- Ni3Fe, (111) slab, ~8 Å thick: revPBE (remark: doubtful) degree of spin polarisation around EF -63.30 %
- trigonal Fe3SSe2 (P3m1, No. 156), isolated sheet, 1-layer-thick film: LDA (remark: doubtful: differences from other cells or methods may come from unequal k-meshes, smearings or other settings) degree of spin polarisation around EF 11.58 %
- Cr2Te3 (R-3): LDA degree of spin polarisation around EF 5.82 %, maximum site-projected spin moment 2.531 μ_B [expt.: Cr2Te3 (P-31c): ordered moment = 2.78 μB (for Cr, the largest of three Cr sites, by neutron scattering, on a single crystal)]
- trigonal CdCuO2 (P3m1, No. 156), Fe atom occupying a Cu lattice site (site 2 of 2), with 25% iron: LDA (remark: doubtful) degree of spin polarisation around EF -5.16 %, net magnetic moment of the simulation cell (spin only) 4.371 μ_B
- bcc Fe (Im-3m), (111) surface, 4.9 Å film: GGA-PBE degree of spin polarisation around EF -34.86 %, maximum site-projected spin moment 2.809 μ_B
- rutile IrO2, Fe atom occupying an Ir lattice site, 1/8 substitution: GGA-PBE degree of spin polarisation around EF -2.15 %
- CoFe, (110) slab, ~10 Å thick: GGA-PBE (remark: doubtful) degree of spin polarisation around EF -46.41 %